* NaK2Rb2F5 [C2/m]: r²SCAN static permittivity 7.6
* LaLuCu2O2Se2 [P4mm], -1% biaxial strain in the (100) plane: PBEsol (remark: doubtful) static permittivity 20.4
* zinc-blende ZnSe [F-43m], uniaxially strained by +0.75% along [110]: PBEsol (remark: doubtful) static permittivity 10.4 [measured: unstrained ZnSe (cubic, F-43m): static permittivity = 9.1 (300 K)]
* BeZn2SeTe2 [Imm2]: r²SCAN static permittivity 9.9
* KInO2 [P6_3/mmc], biaxial ε_∥ = +2%, (11-20) plane: r2SCAN+D4 static permittivity 10.1
* CsRb3Au2Bi2 [Pm]: PBEsol (remark: doubtful) static permittivity 14.5
* SrAl2S4 [I422], biaxial ε_∥ = -0.8%, (110) plane: PBEsol static permittivity 9.3
* MgGeAsP [I2_12_12_1]: PBEsol (remark: doubtful) static permittivity 13.2
* orthorhombic YInO3, at 6 gigapascals: r2SCAN+D3(BJ)-ATM static permittivity 30.9 [measured: YInO3 (P63cm) at ambient pressure: static permittivity = 10 (295 K, impedance spectroscopy)]
* La2NSeF [C2/m]: PBEsol static permittivity 18.6
* Cs2KAc3Te6 [C2/m]: r²SCAN static permittivity 11.3
* BaCF [C2/m], biaxial ε_∥ = -1.2%, (001) plane: r²SCAN static permittivity 8.2